{"formula": "C₂K₂O₆Sr", "sg": "R3̄m, rhombohedral", "xc": "r²SCAN+rVV10", "K0 [GPa]": 53}
{"formula": "ScTi4S5", "sg": "C2", "xc": "r2SCAN", "K0 [GPa]": 137}
{"formula": "Se₂TiZr", "sg": "P2₁/m, monoclinic", "xc": "r2SCAN", "K0 [GPa]": 92}
{"formula": "Al₃NO₃", "sg": "Ima2, orthorhombic", "xc": "r2SCAN", "K0 [GPa]": 232}
{"formula": "ScCuBeP2", "sg": "P3m1", "xc": "r2SCAN", "K0 [GPa]": 113}
{"formula": "Mo₃Te₄", "sg": "R3̄, rhombohedral", "xc": "r2SCAN", "K0 [GPa]": 37}
{"formula": "Au₃Ga₄IrLa₂", "sg": "P4mm, tetragonal", "xc": "r2SCAN", "K0 [GPa]": 108}
{"formula": "ReOCl₃ (rhenium oxide trichloride)", "sg": "P4₂/mnm, tetragonal", "xc": "r²SCAN+rVV10", "K0 [GPa]": 34}
{"formula": "AgHgVO4", "sg": "Pc", "xc": "r2SCAN", "K0 [GPa]": 46}
{"formula": "MnO₆Ti₂Zn", "sg": "R3, rhombohedral", "xc": "r2SCAN", "K0 [GPa]": 183}
{"formula": "CuO₃V", "sg": "Im3̄, cubic", "xc": "r2SCAN", "K0 [GPa]": 242}
{"formula": "spinel tricobalt tetraoxide", "xc": "r2SCAN", "K0 [GPa]": 230, "experiment": "bulk modulus = 190.5 GPa (polycrystal, 295 K, resonant ultrasound spectroscopy)"}
{"formula": "V3Re5B4", "sg": "Pm", "xc": "r2SCAN", "K0 [GPa]": 345}
{"formula": "antifluorite dimagnesium germanide", "sg": "Fm3̄m, cubic", "xc": "r2SCAN", "K0 [GPa]": 56, "experiment": "bulk modulus = 54.6 GPa (Voigt average from measured stiffnesses)"}
{"formula": "Ga₃Ta₅", "sg": "I4/mcm, tetragonal", "xc": "r2SCAN", "K0 [GPa]": 195}
{"formula": "CMoTa", "sg": "Pca2₁, orthorhombic", "xc": "r2SCAN", "K0 [GPa]": 297}
{"formula": "NaB2F7", "sg": "C2", "xc": "r2SCAN", "K0 [GPa]": 21}
{"formula": "B₂IrRuY", "sg": "F222, orthorhombic", "xc": "PBE", "K0 [GPa]": 189}
{"formula": "Au₂Hg₃S₄", "sg": "Pban, orthorhombic", "xc": "r²SCAN+rVV10", "K0 [GPa]": 33}
{"formula": "Ni₂O₅P", "sg": "I4₁/amd, tetragonal", "xc": "PBE", "K0 [GPa]": 164}
{"formula": "CoCrO₆Pr₂", "sg": "P2₁/c, monoclinic", "xc": "r2SCAN", "K0 [GPa]": 183}
{"formula": "B₄CN₃Na", "sg": "Cmcm, orthorhombic", "xc": "r2SCAN", "K0 [GPa]": 101}
{"formula": "Au₂Cu₂Pd", "sg": "I4/mmm, tetragonal", "xc": "r2SCAN", "K0 [GPa]": 161}
{"formula": "NiCoO2", "sg": "R-3m", "xc": "r2SCAN", "K0 [GPa]": 208}